Computed values

When unstrained InSb (F-43m) is measured, the volume is 34.12 Å³/atom (diffraction).
Task: estimate the DFT (PBEsol) result for zinc-blende InSb (+1.2% uniaxial strain parallel to [001]).
Answer: mean atomic volume 35 Å³ per atom

Task: estimate the DFT (PBEsol) result for GeC in P42/mnm.
Answer: mean atomic volume 12 Å³ per atom

Q: What does DFT (r2SCAN) give for Mg3Rh2Ir in Cmmm, #65?
A: The theoretical band gap is 0.0 eV.

Task: estimate the DFT (r2SCAN) result for Cu3Zn5 in Cmmm, #65.
Answer: theoretical band gap 0.0 eV

Q: What does B3LYP give for Mg6S2Te3Se in Cm?
A: The theoretical smallest direct gap is 2.860 eV.

Q: What does DFT (PBEsol) give for AlIn3NP3 in Cm, #8 (applied [100]–[010] shear of +1.2%)?
A: The wavenumber of the lowest-lying optical phonon at the Brillouin zone centre (negative if imaginary) is 52.08 cm-1.

Task: estimate the CAM-B3LYP result for zinc-blende BeSe (biaxially strained by +2.4% in the (111) plane, cell otherwise fixed).
Answer: wavenumber of the lowest-lying optical phonon at the Brillouin zone centre (negative if imaginary) 465.2 cm-1

Task: estimate the PET-OMat-S (machine-learned potential) result for InGa3AlN5 in R3m (+1.6% biaxial strain in the (0001) plane).
Answer: wavenumber of the lowest-lying optical phonon at the Brillouin zone centre (negative if imaginary) 72.51 cm-1

Task: estimate the hybrid DFT (HSE06) result for CsLiSO4 in F-43m, #216.
Answer: theoretical smallest direct gap 7.104 eV

Q: What does DFT (PBEsol) give for SnSi6C in P3m1, #156 (at 5 GPa)?
A: The mean atomic volume is 18 Å³ per atom.

Task: estimate the hybrid DFT (HSE06) result for CaRu2P2 in I4/mmm, #139.
Answer: mean atomic volume 16 Å³ per atom

Q: What does TM give for Sr2TiAlO6 in Fm-3m, #225?
A: The electronic density of states near the Fermi level (within about 0.2 eV) is 0.436 states/eV per atom.

Q: What does PET-OMAD-S (machine-learned potential) give for Na3TaSe3S in Cm, #8?
A: The mean atomic volume is 31 Å³ per atom.

Q: What does DFT (r2SCAN) give for TiIrGe in F-43m (remark: doubtful)?
A: The ρ(300 K) is 121 uOhm cm.

Q: What does DFT (PBEsol) give for NbMo2Si6 in C222, #21 (biaxial ε∥ = +1%, (001) plane) (remark: without LO-TO splitting)?
A: The highest Γ-point phonon frequency is 423 cm-1.

Task: estimate the DFT (r2SCAN) result for LaThN2I in P2_1/m, #11 (at 2 GPa) (remark: without LO-TO splitting).
Answer: highest Γ-point phonon frequency 608 cm-1